First-principles data

formula & symmetry & system & theory & calculated E_g [eV] & lab value \\
\hline
SnSiO4 & Pmn21 & -0.75% biaxial strain in the (100) plane & HSE06@PBE & 4.02 & - \\
NdLaSe6 & - & 2D sheet, on the lattice of NdLaTe6 & HSE & 0.00 & - \\
Ca2ZnN2 & No. 139 & +2.4% uniaxial strain along [110] & HSE06@PBE & 1.81 & unstrained Ca2ZnN2 (crystalline Ca2ZnN2, I4/mmm): band gap = 1.6 eV (powder) \\
ZrVC2 & No. 166 & - & optB88-vdW & 0.00 & - \\